crystal & symmetry & system & theory & V/N [Å³/atom] & lab value \\
\hline
YAlO3 & R32 & - & MACE-MPA-0 (machine-learned potential) & 11.7 & YAlO3 (P63/mmc): volume = 12.34 Å³/atom (diffraction) \\
InCu7O4 & C2/m & (001) plane strained biaxially by -2% & DFT (r2SCAN) & 14.0 & - \\
Co6HfZr2Si6 & C2/m & (001) plane strained biaxially by +1.6% & DFT (r2SCAN) & 13.5 & - \\
SrAl2HfO6 & R32 & - & DFT (r2SCAN) & 10.2 & - \\
ScInO3 & R-3c & - & SevenNet-l3i5 (machine-learned potential) & 12.8 & - \\
ZrNiAuIn & P4mm & - & PET-OMat-S (machine-learned potential) & 18.7 & - \\
rock-salt TaC & Fm-3m & - & DFT (PBEsol) & 10.9 & volume = 11.04 Å³/atom (diffraction) \\
tetragonal GeS2 & I-42d & - & DFT (LDA) & 22.0 & volume = 22.88 Å³/atom (diffraction) \\